With DD-RSH-CAM with spin-orbit coupling, we obtain for trigonal Li$_5$MgZnAs$_3$ (#156) a calculated band gap of 1.7 eV.
Calculations on rhombohedral ordered Sn$_{0.25}$Ge$_{0.75}$Te (#160) with r2SCAN+rVV10 yield a calculated band gap of 0.1 eV.
With HSE06+D3, we obtain for orthorhombic ordered W$_{0.5}$Mo$_{0.5}$S$_2$ (#59) a calculated band gap of 1.2 eV. When W0.5Mo0.5S2 (alloy, P63/mmc) is measured, the band gap is 1.4 eV (photoluminescence at ambient conditions).
Calculations on triclinic CaGe$_3$Se$_4$ (#1) with B3LYP yield a calculated band gap of 2.2 eV.
Calculations on CuAlSi2P4 (I-4) with HSE06 hybrid DFT yield a calculated band gap of 1.6 eV.
With r2SCAN+rVV10, we obtain for trigonal LiYMg$_{18}$Se$_{20}$ (#156) a calculated band gap of 0.0 eV.
With r2SCAN meta-GGA, we obtain for monoclinic CdZn$_2$O$_3$ (#9) a calculated band gap of 0.6 eV.
With r2SCAN meta-GGA, we obtain for Y3Si6N11 (P4bm) a calculated band gap of 3.5 eV.
Calculations on wurtzite CuCl with DD-r2SCANH with spin-orbit coupling yield a calculated band gap of 3.1 eV. Experimentally, CuCl (F-43m) has a band gap of 3.4 eV (direct).
With DD-r2SCANH, we obtain for rhombohedral Al$_2$(CN$_2$)$_3$ (#167) a calculated band gap of 5.5 eV.
Calculations on cubic BaLaGaTiO$_6$ (#216) with r2SCANh yield a calculated band gap of 4.4 eV.
With HSE06 hybrid DFT, we obtain for NaAgZnSiS4 (Pc) a calculated band gap of 3.5 eV.
Calculations on orthorhombic Ta$_2$V$_3$Ge (#63) with r2SCAN meta-GGA yield a calculated band gap of 0.0 eV.
Calculations on PdBr2 (Pnnm) with HSE06 hybrid DFT yield a calculated band gap of 2.0 eV.
Calculations on orthorhombic CuBS$_2$ (#33) with DD-RSH-CAM with spin-orbit coupling yield a calculated band gap of 3.6 eV. Experiment gives CuBS2 (I-42d) a band gap of 3.61 eV (powder, UV-Vis diffuse reflectance).
Calculations on rhombohedral AgBiTeSe (#160) with HSE06+D3 yield a calculated band gap of 0.6 eV.